{"formula": "Sr8H8Br7Cl", "sg": "C2/m", "case": "close pair", "xc": "DFT-r2SCAN", "calculated largest gap near E_F [eV]": 4.306, "calculated HOMO-LUMO gap [eV]": 4.306}
{"formula": "tin disulfide", "sg": "I4₁/amd, No. 141", "case": "P substitutional on S (PS), on 1 of 16 sublattice sites", "xc": "HSE06@PBE", "calculated largest gap near E_F [eV]": 0.771, "calculated HOMO-LUMO gap [eV]": 0.771, "total spin moment m_s of the cell [Bohr magnetons]": 0.999, "largest local spin magnetic moment μ_spin [Bohr magnetons]": 0.244, "expt.": "SnS2 (P-3m1): band gap 2.22 eV (single crystal, n-type, grown by chlorine vapor transport)"}
{"formula": "B2NP", "sg": "P3m1", "case": "neutral P-on-N antisite, 36-atom cell", "xc": "PBE0", "calculated largest gap near E_F [eV]": 1.889, "calculated HOMO-LUMO gap [eV]": 1.889}
{"formula": "InGaN₂", "sg": "Cm, No. 8", "case": "Ge substitutional on Ga (GeGa) (site 1 of 3), on 1 of 9 sublattice sites", "xc": "DFT-PBEsol", "calculated largest gap near E_F [eV]": 0.225, "calculated HOMO-LUMO gap [eV]": 0.000, "expt.": "In0.5Ga0.5N (alloy, wurtzite, P63mc): band gap 1.75 eV (film, 295 K, optical absorption)"}
{"formula": "W₄S₇Se", "sg": "P3m1, No. 156", "case": "neutral vacant S site (VS) (site 5 of 7), supercell of 48 atoms", "xc": "PBE+D3(BJ)", "calculated largest gap near E_F [eV]": 0.433, "calculated HOMO-LUMO gap [eV]": 0.433}
{"formula": "silicon diselenide", "sg": "Ibam, No. 72", "case": "Cl substitutional on Se (ClSe), 25% Cl substitution", "xc": "DFT-PBEsol", "calculated largest gap near E_F [eV]": 0.813, "calculated HOMO-LUMO gap [eV]": 0.293, "expt.": "undoped SiSe2 (phase not stated): band gap 2.4 eV"}
{"formula": "K₃Ta₂NbO₉", "sg": "P4/mmm, No. 123", "case": "neutral Nb on the Ta site (NbTa), supercell of 30 atoms", "xc": "DFT-PBEsol", "calculated largest gap near E_F [eV]": 1.599, "calculated HOMO-LUMO gap [eV]": 1.599}
{"formula": "GaB2Al3N6", "sg": "P31m", "xc": "PBE+D3(BJ)", "calculated largest gap near E_F [eV]": 3.926, "calculated HOMO-LUMO gap [eV]": 3.926}
{"formula": "W₂Mo₂Te₅SSe₂", "sg": "Cm, No. 8", "xc": "r2SCAN+rVV10", "calculated largest gap near E_F [eV]": 0.862, "calculated HOMO-LUMO gap [eV]": 0.862}
{"formula": "hexagonal lanthanum chloride", "sg": "P6₃/m, No. 176", "xc": "DFT-HSE06", "calculated largest gap near E_F [eV]": 5.697, "calculated HOMO-LUMO gap [eV]": 5.697, "expt.": "band gap 7.0 eV"}
{"formula": "InAl₃O₆", "sg": "R3, No. 146", "xc": "DFT-PBEsol", "calculated largest gap near E_F [eV]": 3.682, "calculated HOMO-LUMO gap [eV]": 3.682}
{"formula": "MgCdSe2", "sg": "I-42d", "case": "neutral Mg vacancy, 32-atom cell", "xc": "DFT-PBEsol", "remark": "doubtful: the moment doesn't fit the electron count, so bands are partly filled on this k-mesh", "calculated largest gap near E_F [eV]": 1.388, "calculated HOMO-LUMO gap [eV]": 0.000}
{"formula": "Sc2Ge2Te5", "sg": "P-3m1", "xc": "DFT (LDA)", "calculated largest gap near E_F [eV]": 0.712, "calculated HOMO-LUMO gap [eV]": 0.712}
{"formula": "GaAl2P3", "sg": "C222", "case": "neutral Ga vacancy, 24-atom cell", "xc": "DFT-PBE", "calculated largest gap near E_F [eV]": 1.298, "calculated HOMO-LUMO gap [eV]": 0.000}
{"formula": "Cd₃Hg₃SSe₅", "sg": "P3m1, No. 156", "case": "neutral interstitial S (Sᵢ), supercell of 36 atoms", "xc": "PBE0", "remark": "doubtful", "calculated largest gap near E_F [eV]": 0.756, "calculated HOMO-LUMO gap [eV]": 0.756}
{"formula": "InGaSSe", "sg": "R3m, No. 160", "case": "As substitutional on Se (AsSe), on 1 of 7 sublattice sites", "xc": "DFT (LDA)", "calculated largest gap near E_F [eV]": 0.426, "calculated HOMO-LUMO gap [eV]": 0.000}
{"formula": "B₆PN₅", "sg": "P31m, No. 157", "case": "C substitutional on P (CP), 25% C substitution", "xc": "GFN1-xTB (tight binding)", "calculated largest gap near E_F [eV]": 5.780, "calculated HOMO-LUMO gap [eV]": 0.000}
{"formula": "Cu2GaAlS4", "sg": "I-4", "xc": "DFT-PBE", "calculated largest gap near E_F [eV]": 1.127, "calculated HOMO-LUMO gap [eV]": 1.127}
{"formula": "C", "case": "As substituting for C in a sheet, 1 in 32", "xc": "DFT-HSE06", "remark": "doubtful", "calculated largest gap near E_F [eV]": 0.940}
{"formula": "YSc₂In₂N₅", "sg": "C2/m, No. 12", "xc": "DFT-PBE", "calculated largest gap near E_F [eV]": 1.417, "calculated HOMO-LUMO gap [eV]": 1.417}
{"formula": "Sc₃In₂AlN₆", "sg": "Cm, No. 8", "xc": "DFT-PBE", "calculated largest gap near E_F [eV]": 1.345, "calculated HOMO-LUMO gap [eV]": 1.345}
{"formula": "TeSe₅", "sg": "P1, No. 1", "xc": "DFT-r2SCAN", "calculated largest gap near E_F [eV]": 0.436, "calculated HOMO-LUMO gap [eV]": 0.436}
{"formula": "GeSi₅N₈", "sg": "Pm, No. 6", "xc": "DFT-PBEsol", "calculated largest gap near E_F [eV]": 3.745, "calculated HOMO-LUMO gap [eV]": 3.745}
{"formula": "SbBN2", "sg": "P-3m1", "xc": "DFT (LDA)", "calculated largest gap near E_F [eV]": 1.519, "calculated HOMO-LUMO gap [eV]": 1.519}